First-principles data

Compound  Symmetry  lab value  Theory  Volume [Å³ per atom]
hexagonal potassium bismuthide (K3Bi)  P63/mmc, hexagonal  volume 45.17 Å³/atom (diffraction)  LDA  41.1